RbAlSi [P63/mmc] by PET-OMat-S+D3(BJ) (machine-learned potential) → shear modulus (Hill average) 18.40 GPa, Young's modulus (Hill average) 47.23 GPa, elastic constant C11 105.0 GPa, elastic constant C12 46.14 GPa, elastic constant C13 6.02 GPa, elastic constant C33 45.67 GPa
RbKAs2F8 [C2] by r2SCAN (remark: doubtful: two programs disagree under PBEsol) → lattice constant c 8.008 Å
Rh$_3$CuGa$_2$ [P$\bar{3}$m1] by HSE06 → formation energy -0.72 eV/atom
TeSe$_2$ [R$\bar{3}$m], +1% uniaxial strain along [1-100] by r²SCAN+D3(BJ) → lowest optical phonon at the zone centre (negative if imaginary) 71.84 cm⁻¹
VCo$_3$Ga$_2$ [Cmmm] by LDA → density of states within about 0.4 eV of the Fermi level 1.095 states/eV per atom, spin polarisation near the Fermi level 11.49 %, largest spin moment on one atom 0.359 μB
BaRuN [P4$_2$/mmc] by PBEsol+DMFT → largest lasting moment of a d shell in the paramagnet 0.477 μB, largest instantaneous moment of a d shell 1.590 μB, mass enhancement of the quasiparticles 1.591
La4Se5S [Pm] by TPSS (remark: doubtful: it includes the strain energy of another functional's geometry) → formation energy -2.09 eV/atom
Na$_2$Cu$_2$TiTe$_4$ [C2/m] by PBEsol → elastic Debye temperature 179.2 K
zircon-type LuVO$_4$ [I4$_1$/amd], -1% uniaxial strain along [110] by DD-RSH-CAM+SOC → calculated smallest direct gap 6.072 eV [observed: unstrained LuVO4 (I41/amd): band gap = 3.79 eV (normal-incidence reflectance maximum)]
ordered Ga$_{0.5}$Al$_{0.5}$BN$_2$ [Amm2] by OFR2 → calculated smallest direct gap 3.265 eV
Mg$_2$Au$_2$Al [C2/m] by EAM (force field) (remark: doubtful: it relaxed to a cell whose proportions differ from the given one's by over 8%) → volume 20.4 Å³/atom
SnPt3Ge2 [P6/mmm] by HSE06 → calculated band gap 0.00 eV
33R-SiC [R3m] by Tersoff (force field) → volume 9.8 Å³/atom [observed: SiC (P3m1): volume = 10.33 Å³/atom (diffraction)]
WTi$_3$ [Cmmm] by LDA → density of states within about 0.2 eV of the Fermi level 1.802 states/eV per atom, mean Fermi velocity 2.433 10⁵ m/s
Cs$_2$BiOF$_5$ [I4mm] by AM05 → calculated smallest direct gap 1.897 eV
AsTaO$_4$ [I4$_1$/a] by evGW@r²SCAN → calculated band gap 3.11 eV
K$_2$Al$_2$Po$_3$Te [Fmm2] by PBEsol → formation energy -0.59 eV/atom
KAsF$_6$ [R$\bar{3}$], -3% uniaxial strain along [0001] by r2SCAN → mean transverse strain 0.493 %
YZr$_2$Pt$_3$ [P4/mmm] by vdW-DF2 → volume 21.3 Å³/atom
ordered BiSeI$_{0.5}$Cl$_{0.5}$ [Cm] by PET-MAD-S 1.6+D3(BJ) (machine-learned potential) → shear modulus (Hill average) 10.55 GPa, Young's modulus (Hill average) 26.51 GPa, highest zone-centre vibration of the computed cell 195.4 cm⁻¹, energy of mixing from BiSeI and BiSeCl in the P63mc structure 8.607 meV/atom, Poisson's ratio (Hill average) 0.256
Sc$_2$AgGa [Fm$\bar{3}$m] by LDA (remark: without LO-TO splitting) → highest zone-center phonon 221 cm-1
Mo$_5$Pt$_3$ [Cmmm] by r²SCAN+SOC → volume 15.3 Å³/atom
Ti$_3$Mn [Immm], at 4.5 GPa by r2SCAN → longest distance from Ti to its first shell of neighbours 3.019 Å, change in volume -2.925 %
MgSn5 [P-62m] by PBEsol → density of states within about 0.2 eV of the Fermi level 0.494 states/eV per atom